Computed values

formula	space group	system	experiment	functional	computed band gap [eV]
TiSn4S5Se5	Cm	sheet, 2 layers	-	HSE03	0.8
ThPt2B2C	I4/mmm, tetragonal	(1 0 0) facet, 7.6 Å thick film	bulk ThPt2B2C (I4/mmm): band gap 0 eV (a metal, no gap)	hybrid DFT (HSE06)	0.0